First-principles data

We ran GGA-PBE on delta′-NbN and found that its volume per atom is 11 A^3/atom. As measured, it has a volume of 10.55 Å³/atom (diffraction). When MgZn3O4 in P-43m is calculated with rigid-ion Morse (force field), the volume per atom is 12 A^3/atom. When HfSnSe<sub>2</sub>Te<sub>2</sub> in P2/m is calculated with rVV10, the volume per atom is 31 A^3/atom. When NbO in Pm-3m is calculated with GGA-PBE, the volume per atom is 13 A^3/atom. Measurements on it find a volume of 12.44 Å³/atom (diffraction). When CsErSe4 in P4/nbm, No. 125 is calculated with GGA-PBEsol (remark: not the ground state), the volume per atom is 28 A^3/atom. When alpha-SnO in P4/nmm is calculated with vdW-DF-C09, the volume per atom is 18 A^3/atom. Measurements on it find a volume of 17.48 Å³/atom (diffraction). When PdCo<sub>2</sub>IrSi<sub>8</sub> in P2/m is calculated with LDA, the volume per atom is 14 A^3/atom. When Be<sub>3</sub>ZnSTe<sub>3</sub> in R3m is calculated with MACE-MPA-0+D3(BJ) (machine-learned potential), the volume per atom is 21 A^3/atom. When RuOs in C2/m is calculated with GGA-PBE, the volume per atom is 14 A^3/atom. We ran PET-MAD-S 1.6 (machine-learned potential) on TiO2(B) in C2/m and found that its volume per atom is 12 A^3/atom. Measurements on TiO2 (P42/mnm) find a volume of 10.41 Å³/atom (diffraction). When ZrTiO<sub>4</sub> in P2<sub>1</sub> is calculated with SevenNet-0 (machine-learned potential), the volume per atom is 11 A^3/atom. When K<sub>4</sub>Na<sub>4</sub>O<sub>2</sub>ICl<sub>3</sub> in Amm2 is calculated with GGA-PBEsol (remark: doubtful: it relaxed to a cell whose proportions differ from the given one's by over 8%), the volume per atom is 27 A^3/atom. We ran PET-OMat-S (machine-learned potential) on beta-HgS in F-43m and found that its volume per atom is 27 A^3/atom. Experimentally, HgS (F-43m) has a volume of 25.05 Å³/atom (diffraction). We ran GGA-PBE on HgZn<sub>3</sub>S<sub>4</sub> in Cm and found that its volume per atom is 22 A^3/atom. We ran GGA-PBEsol on Hf<sub>2</sub>CN in Pmmn and found that its volume per atom is 12 A^3/atom. When Cd<sub>2</sub>Zn<sub>3</sub>S<sub>5</sub> in R3m is calculated with GGA-PBEsol, the volume per atom is 21 A^3/atom. We ran PBE+D3(BJ) on SeS5 in C2 and found that its volume per atom is 24 A^3/atom. When HfZrSi2S2 in P4mm is calculated with GGA-PBEsol, the volume per atom is 16 A^3/atom. When Co<sub>2</sub>CuAuIn<sub>3</sub>Al<sub>3</sub> in Pm is calculated with revPBE, the volume per atom is 18 A^3/atom. We ran optB88-vdW on SiGe<sub>3</sub> in P-4m2 and found that its volume per atom is 23 A^3/atom. We ran GGA-PBE on Ta<sub>4</sub>Cu<sub>3</sub>PtAl<sub>8</sub> in Immm and found that its volume per atom is 16 A^3/atom. When Hg2ZnTe3 in Imm2 is calculated with r²SCAN, the volume per atom is 33 A^3/atom. When B2 RuAl is calculated with GGA-PBE, the volume per atom is 14 A^3/atom. When it is measured, the volume is 13.39 Å³/atom (diffraction). We ran TPSS on WAu<sub>3</sub> in Fm-3m and found that its volume per atom is 17 A^3/atom. We ran GGA-PBEsol on BaSrHfTiO6 in Pmmm and found that its volume per atom is 13 A^3/atom. We ran GGA-PBEsol on GeSiO<sub>4</sub> in C222<sub>1</sub> and found that its volume per atom is 14 A^3/atom. We ran MACE-MPA-0+D3(BJ) (machine-learned potential) on Hf2ZrS4Se2 in C2/m and found that its volume per atom is 23 A^3/atom. When BaAg<sub>2</sub>S<sub>2</sub> in P-3m1 is calculated with GGA-PBEsol, the volume per atom is 23 A^3/atom. Measurements on it find a volume of 23.97 Å³/atom (diffraction). When CeTe3 in Cmcm is calculated with PBE+D3(BJ), the volume per atom is 30 A^3/atom. Experimentally, CeTe3 (Ama2) has a volume of 31.13 Å³/atom (diffraction). When antiperovskite Ca3PbO in Pm-3m is calculated with GGA-PBEsol, the volume per atom is 22 A^3/atom. In the lab, it shows a volume of 22.77 Å³/atom (diffraction). When TiS in P-6m2 is calculated with GGA-PBEsol, the volume per atom is 14 A^3/atom. In the lab, TiS (R-3m) shows a volume of 14.86 Å³/atom (diffraction). When Ta3Nb3As5P in Cm is calculated with PET-OMat-S (machine-learned potential), the volume per atom is 17 A^3/atom.